With MACE-MPA-0 (machine-learned potential), we obtain for Mo2NbTi (Fm-3m, no. 225) (remark: without LO-TO splitting) a top zone-centre optical mode of 239 cm^-1.
With PET-OMAD-S (machine-learned potential), we obtain for zinc-blende LiI (F-43m) (remark: without LO-TO splitting) a top zone-centre optical mode of 261 cm^-1. Experimentally, LiI (Fm-3m) has a highest zone-centre phonon of 144 cm⁻¹ (film, far-infrared transmission).
With DFT (PBE), we obtain for cubic ReO3 (remark: without LO-TO splitting) a top zone-centre optical mode of 703 cm^-1.
With r2SCAN meta-GGA, we obtain for rock-salt HfN (Fm-3m, no. 225) (uniaxial [001] strain of +1%) (remark: without LO-TO splitting) a top zone-centre optical mode of 497 cm^-1.
Calculations on AgCu2In (P-6m2) with DFT (PBEsol) (remark: without LO-TO splitting) yield a top zone-centre optical mode of 270 cm^-1.
Calculations on hexagonal diamond Si (P63/mmc) with modified Tersoff (force field) (remark: without LO-TO splitting) yield a top zone-centre optical mode of 614 cm^-1. Measurements on it find a highest zone-centre phonon of 516 cm⁻¹ (4-layer polytype, powder, Raman at room temperature).
Calculations on Al5MoTaTi (P4/mmm, no. 123) with DFT (PBEsol) (remark: without LO-TO splitting) yield a top zone-centre optical mode of 337 cm^-1.
With DFT (PBEsol), we obtain for HfSiC2 (R3m, no. 160) (remark: without LO-TO splitting) a top zone-centre optical mode of 782 cm^-1.